Calculated properties

Crystal; Symmetry; System; Theory; Remark; Result; experiment
CdZnSeS; P3m1; (10-10) surface; r2SCAN+rVV10; -; surface formation energy 0.5 J/m²; -
YCuSb; F-43m; (311) surface; r²SCAN; -; surface formation energy 0.8 J/m²; -
RhCuSn; P63/mmc; -; r²SCAN; -; "ρ 10.42 g cm⁻³; ΔE vs. competing phases 153 meV atom⁻¹; atomisation energy per atom 4.37 eV/atom; D(E_F) 0.36 per eV per atom"; -
ThCuPO; P4/nmm; -; r2SCAN+rVV10; -; atomic volume 16 Å^3/atom; -
half-Heusler YPdBi; F-43m; -; r²SCAN; -; formation energy from the elements -1.1 eV/atom; -
Ra3SiO; Pnma; -; r2SCAN+rVV10; -; calculated energy gap 0.6 eV; -
Sr12O11; P4/mmm; -; r2SCAN+rVV10; -; formation energy from the elements -2.9 eV/atom; -
ScSe3; P21/m; -; vdW-DF-cx; -; atomic volume 23 Å^3/atom; -
YRh3B2; P6/mmm; -; r²SCAN; -; "ρ 8.86 g cm⁻³; ΔE vs. competing phases 3 meV atom⁻¹; atomisation energy per atom 6.22 eV/atom; D(E_F) 0.37 per eV per atom"; -
Mg2GeSe4; I-4; -; HSE06+D3; -; net spin moment 0.0 Bohr magnetons per atom; -
KNa3Th2P4; P-3m1; -; r2SCAN+rVV10; -; "ρ 4.52 g cm⁻³; ΔE vs. competing phases 19 meV atom⁻¹; atomisation energy per atom 4.12 eV/atom"; -
Ni2Pd2As3Te2; R3m; -; r²SCAN; -; "ρ 7.80 g cm⁻³; ΔE vs. competing phases 75 meV atom⁻¹; atomisation energy per atom 3.66 eV/atom; D(E_F) 0.52 per eV per atom"; -
rock-salt YS; Fm-3m; -; r²SCAN; -; net spin moment 0.0 Bohr magnetons per atom; -
Ge: germanium with 1 F and 1 Ge added, in charge state +1, structure 61c61d; -; -; our DFT code (PBEsol); -; energy difference ΔE with respect to the starting configuration -0.34 eV; -
Li2PtSb; F-43m; -; r²SCAN; -; "ρ 8.75 g cm⁻³; ΔE vs. competing phases -20 meV atom⁻¹; atomisation energy per atom 3.58 eV/atom; D(E_F) 0.30 per eV per atom"; -
YUSi; P4/nmm; -; r²SCAN; -; atomic volume 22 Å^3/atom; -
ZnBeAlF7; P21/m; -; r²SCAN; -; "ρ 3.42 g cm⁻³; atomisation energy per atom 4.84 eV/atom"; -
BaMgAs; P4/nmm; -; GGA-PBE; -; atomic volume 33 Å^3/atom; -
LuIn3 (111); Pm-3m; -; GGA-PBE; -; surface formation energy 0.6 J/m²; -
α-GeS; -; -; HSE; -; calculated lowest direct bandgap 1.71 eV; smallest direct gap = 1.6 eV (single crystal, room-temperature absorption)
GaP doped to 10^17 cm⁻³ with zinc and grown at 900 °C with the anion chemical potential a fraction 0.75 of the way from the anion-poor to the anion-rich limit; -; -; VASP (PBEsol); -; "decimal logarithm of the hole number density per cubic centimetre 16.98; compensating charge density (log10 of the value in cm⁻³) 14.31; solid solubility as log10(atoms/cm³) 20.12; supersaturation expressed as a chemical potential difference -1.18 eV"; -
WS2 doped to 10^18.7 cm⁻³ with tantalum and grown at 700 °C with the anion chemical potential a fraction 0.1 of the way from the anion-poor to the anion-rich limit; -; -; VASP (PBEsol with hybrid band edges); in holes, at the solubility limit; log10 of the doping limit in cm⁻³ 19.70; -
WPt; Pmma; no spin; r2SCAN+rVV10; -; formation energy from the elements -0.3 eV/atom; -
LiGaO2; Fd-3m; -; r²SCAN; -; formation energy from the elements -2.2 eV/atom; -
delafossite EuCuO2; -; -; r²SCAN; -; formation energy from the elements -2.2 eV/atom; -
1.5 µm of Ga4AsP3, doped to 1e15 cm⁻³; -; -; VASP (mBJ); an upper limit; log10 of the tunneling current density at breakdown -20 A/cm²; -
GaP with 4×10¹⁴ cm⁻³ Cd at +0.32% strain; -; -; VASP (PBEsol); the next with an even envelope; level spacing ΔE (ground to next level) 16.3 meV; -
Na2PbHg3Cl12; P2/m; -; HSE06+D3; -; formation energy from the elements -1.1 eV/atom; -
VRh3; Pm-3m; (111) surface; r2SCAN+rVV10; -; work function φ 5.2 eV; -
K2NiF4-type Sr2TiO4; -; -; the study of doping limits (r2SCAN, against HSE06's band edges); -; "p-type pinning energy relative to the VBM 0.91 eV; n-type Fermi-level pinning position below the conduction band edge -1.47 eV"; -
C–Ge pair in GaN; -; -; VASP (PBE+U); -; "defect level (VBM = 0) 0.2696 eV; log₁₀ of the hole capture coefficient C_p -6.42 cm³/s; DLTS T_max 128 K; E_PL 2.67 eV"; -
CFBr3 system; -; -; VASP (vdW-DF2); -; "lattice energy 58.8 kJ/mol; V_m 83.5 cm³/mol"; -